r2SCAN run on Mg2MnPd3 in P-3m1, (10-10) surface, 3.8 Å thin film (remark: not the ground state) finished: magnetic moment per atom = 0.84 μB per atom
PBEsol run on FeNi4 in I4/m finished: magnetic moment per atom = 1.02 μB per atom [experiment: Fe0.2Ni0.8 (alloy, Fm-3m): saturation moment per atom 1.06 μB (magnetization below 5 K)]